With r2SCAN, on the structure from r2SCAN+rVV10, we obtain for Th2COF2 (P2/m) an electronic permittivity in r2SCAN of 5.41.
Calculations on interstitial H in orthorhombic Lu3Pd (Pnma) with DFT (r2SCAN) yield a binding energy of one added H atom of 0.94 eV, a volume that one added H atom takes up of 2.8 Å³ and a change of the cell's net moment with one H atom added of -0.90 μB.
With DFT (r2SCAN), we obtain for B2 NpAs a largest atomic moment of 3.76 μB, a magnetisation of 1.01 T, a size of the spin polarisation at Fermi level of 96 % and a lead of parallel spins over the best other order of 122 meV per magnetic atom. When NpAs (Fm-3m) is measured, the ordered moment is 2.5 μB (for Np).
With r2SCAN+rVV10, we obtain for tetragonal Li3TaO4 (I4/mmm) a density of 6.28 g/cm³ and a cohesive energy of 5.76 eV/atom.